crystal & symmetry & case & theory & remark & calculated energy gap [eV] & measured \\
\hline
TiNiCuAl & F-43m & -0.5% biaxial strain in the (001) plane & HSE12s & - & 0.00 & - \\
ZnTiN2 & I-42d & - & SCAN+rVV10 & - & 1.97 & - \\
trigonal Sc$_{2}$AlN$_{3}$ & P$\bar{3}$m1, No. 164 & - & r2SCAN+rVV10 & - & 0.75 & - \\
trigonal AgSnGaF$_{6}$ & P312, No. 149 & at 5 GPa & rMGGAC & - & 2.88 & - \\
rhombohedral Mg$_{4}$SnSe$_{2}$Te$_{3}$ & R3m, No. 160 & - & BEEF-vdW & - & 0.18 & - \\
Ga3AlBSb5 & Imm2 & - & HSE03 & - & 0.37 & - \\
orthorhombic copper germanium sulphide & Imm2, No. 44 & -2.25% uniaxial strain along [010] & hybrid DFT (HSE06) & doubtful & 0.73 & unstrained Cu2GeS3 (Cc): band gap = 1.59 eV (exciton photoluminescence) \\
trigonal palladium diselenide & P$\bar{3}$m1, No. 164 & on the lattice of PdTe2 & SCAN+rVV10 & - & 0.00 & unstrained PdSe2 (layered pentagonal, Pbca): band gap = 0.5 eV (optical transmission and reflection) \\
CdIr2Sn2 & P-3m1 & +3% biaxial strain in the (0001) plane, other dimensions held & hybrid DFT (HSE06) & - & 0.00 & - \\
Cd2Zn2Se3Te & C2 & - & hybrid DFT (HSE06) & - & 1.71 & - \\
hexagonal Ru$_{2}$Cu & P$\bar{6}$m2, No. 187 & - & rSCAN & - & 0.00 & - \\
rhombohedral Sn$_{2}$Ge$_{3}$ & R3m, No. 160 & - & DFT (r2SCAN) & - & 0.00 & - \\